Simulation summary

When unstrained WBaO4 (I41/a) is measured, the static permittivity is 8.4 (powder, microwave permittivity measurement). Within PBEsol, scheelite-type WBaO4 in I4_1/a, #88 (-1% (001) biaxial strain) is found to have a low-frequency dielectric constant of 9.3.
Within r2SCAN+rVV10+SOC, ordered Ta1.5Nb1.5S2 in Amm2, #38 is found to have a heat of formation of -0.85 eV/atom.
Within r2SCAN, Bi2KCsO4 in C2, #5 is found to have a low-frequency dielectric constant of 15.2.
ZrW3O8 in P1 was studied in HSE06 (remark: doubtful: it includes the strain energy of another functional's geometry), where its heat of formation equals -2.00 eV/atom.